Simulation summary

W3N (space group P6_322)
functional: DFT (LDA)
volume per atom: 13 Å3/atom

HfV3C4 (space group Pmm2)
functional: vdW-DF-C09
volume per atom: 12 Å3/atom

FePt2Ni (space group Cmmm)
functional: EAM (force field)
volume per atom: 13 Å3/atom

indium orthovanadate (space group I4_1/a)
functional: DFT-r2SCAN
volume per atom: 11 Å3/atom
experiment: InVO4 (Cmcm): volume = 13.53 Å³/atom (diffraction)

MoSe2 (space group P63mc)
functional: r2SCAN+rVV10
volume per atom: 20 Å3/atom

AuZn3 (space group P6_3/mmc)
functional: DFT-r2SCAN
volume per atom: 15 Å3/atom
experiment: AuZn3 (Pm-3n): volume = 15.43 Å³/atom (diffraction)

Fe2PbO4 (space group Fd-3m)
functional: DFT-HSE06
remark: not the ground state
volume per atom: 13 Å3/atom

K2GaScO4 (space group P2/m)
functional: DFT (LDA)
volume per atom: 12 Å3/atom

AgTlO2 (space group C2/m)
functional: DFT-PBEsol
volume per atom: 16 Å3/atom

rhombohedral LaCuO3, uniaxial strain ∥ [0001]: +2.4%
functional: DFT-PBEsol
volume per atom: 11 Å3/atom
experiment: unstrained LaCuO3 (R-3c): volume = 11.54 Å³/atom (diffraction)

PbGe2Si2 (space group Imm2)
functional: r2SCAN+SOC
volume per atom: 25 Å3/atom

LiCdPS4 (space group I-4)
functional: optB88-vdW
volume per atom: 24 Å3/atom

Ba2AuCuAs2 (space group Amm2)
functional: DFT (LDA)
volume per atom: 25 Å3/atom

MgZnTe2 (space group Pmc2_1)
functional: rMS-RPBEl
remark: doubtful: the cell isn't fully relaxed
volume per atom: 32 Å3/atom

Sr3Sc2Cu2O5Se2 (space group I4/mmm)
functional: DFT-PBEsol
volume per atom: 16 Å3/atom

BiInS3 (space group P2_1/m), biaxially strained by +0.8% in the (010) plane
functional: DFT-PBEsol
volume per atom: 25 Å3/atom